First-principles data

gallium sulfide (GaS) in C2/m, No. 12 / HSE06+D3 / computed least direct gap: 2.67 eV / density: 4.04 g/cm³ / energy above competing phases: 32 meV/atom; vs expt.: GaS (P63/mmc): smallest direct gap 3.05 eV, density 3.8 g/cm³
CdGeTe2 in Pnma, No. 62 / HSE06 / computed band gap: 0.27 eV
thorium tungsten telluride (ThW6Te8) in R-3, No. 148 / r²SCAN+rVV10 / volume: 24.9 Å³/atom
potassium dysprosium bismuth sulfide (K4Dy3BiS8) in R-3m, No. 166, (10-14) surface / r²SCAN / surface energy: 0.90 J/m2
Li5Cu3Ti3GeO12 in P-1, No. 2 / r²SCAN+U / shear modulus: 57 GPa / Young's modulus: 146 GPa
KZr2Ni2BiSb2 in P3m1, No. 156 / Slack's formula on r²SCAN's elastic constants / lattice thermal conductivity at 300 K by Slack's formula: 5.2 W/(m K)
W2CuAl5 in P-4m2 / r²SCAN / net moment: 0.00 μB/atom
zinc beryllium selenide (ZnBeSe2) in P-4m2, No. 115 / G0W0 with spin-orbit coupling / computed band gap: 3.91 eV
Ca2Sn2Te3Se in P21/m / r²SCAN+rVV10 / bulk modulus: 46 GPa
MgHfO2F2 in Cmmm, No. 65 / r²SCAN / energy of formation: -3.68 eV/atom
Sc2Ge2O7 in Fd-3m, No. 227 / r²SCAN / shear modulus: 137 GPa / Young's modulus: 344 GPa
copper titanium tin oxide (Cu2Ti2SnO8) in C2/m, No. 12 / r²SCAN+U / lowest optical vibration at Γ: 59 cm⁻¹